DFT results

HSE06 hybrid DFT run on ordered AlSb0.25As0.75 [P-43m], -1.5% uniaxial strain along [001] finished: theoretical smallest direct gap = 1.342 eV
DFT (PBEsol) run on MgSiTa2O8 [P2] (remark: doubtful) finished: hole mass (harmonic mean over directions) = 1.826 m_e
GFN1-xTB (tight binding) run on wurtzite CuCl [P63mc] (remark: without LO-TO splitting) finished: highest zone-center phonon frequency = 256 cm⁻¹ [observed: CuCl (F-43m): highest zone-centre phonon 173 cm⁻¹ (single crystal, 80 K, Raman)]
r²SCAN+D3(BJ) run on MgSnO2 (magnesium tin oxide) [P4/nmm] finished: volume = 14 Å³ per atom
rigid-ion Morse (force field) run on ordered Sn0.5Si0.5O2 [Cmmm] (remark: without LO-TO splitting) finished: highest zone-center phonon frequency = 939 cm⁻¹
DFT (PBEsol) run on Ca2AlTaO6 [P4/mmm] (remark: doubtful) finished: hole mass (harmonic mean over directions) = 1.182 m_e
r2SCAN meta-GGA run on HfZrO4 [Pc], -0.8% biaxial strain in the (001) plane finished: hole mass (harmonic mean over directions) = 1.922 m_e, energy relative to the unstrained cell = 2.217 meV/atom, mean in-plane stress, positive in tension = -3.604 GPa
PBE+D3(BJ) run on ZnSiN2 [P-6m2] finished: volume = 12 Å³ per atom
DFT (PBEsol) run on Te8Se [C2] (remark: doubtful) finished: shear modulus (Hill average) = 22.77 GPa, Young's modulus (Hill average) = 56.22 GPa, Poisson's ratio (Hill average) = 0.234, longitudinal speed of sound in a polycrystal = 3.170 km/s, transverse speed of sound in a polycrystal = 1.867 km/s, elastic Debye temperature = 196.0 K
WC run on GaTe (gallium telluride), free-standing 2D crystal finished: mean electron effective mass = 0.29 electron masses
PET-MAD-S 1.6+D3(BJ) (machine-learned potential) run on Hf4S7Se [P3m1] finished: volume = 23 Å³ per atom
WC run on Ag-Cu-Sn compound Ag3Cu3Sn2 [Pm], +1.6% uniaxial strain along [001] finished: density of states within about 0.4 eV of the Fermi level = 0.262 states/eV per atom